[GGA-PBEsol] tetragonal WS₃ (space group P4/ncc, no. 130): shear modulus (Hill average) = 20.43 GPa, Young's modulus (Hill average) = 49.93 GPa, elastic constant C11 = 148.8 GPa, elastic constant C12 = 32.56 GPa, elastic constant C13 = 11.98 GPa
[LDA] cubic PbCsI₃ (space group Pm3̄m, no. 221): volume = 46.1 Å³/atom [lab value: PbCsI3 (Pnma): volume = 44.39 Å³/atom (293 K, diffraction)]